DFT results

marcasite-type RuSb2 (Pnnm, orthorhombic)
functional: BEEF-vdW
V/N: 22.2 Å3/atom
lab value: volume 21.05 Å³/atom (diffraction)

monoclinic SnNb2O6 (C2/c, monoclinic)
functional: RPBE
a: 17.513 angstrom
b-axis lattice constant: 4.967 angstrom
unit-cell parameter c: 5.769 angstrom
unit cell parameter beta: 92.61 deg
lab value: SnNb2O6 (C2/c): a = 17.12 Å (film, 20 nm, X-ray diffraction, on the paper's own axes)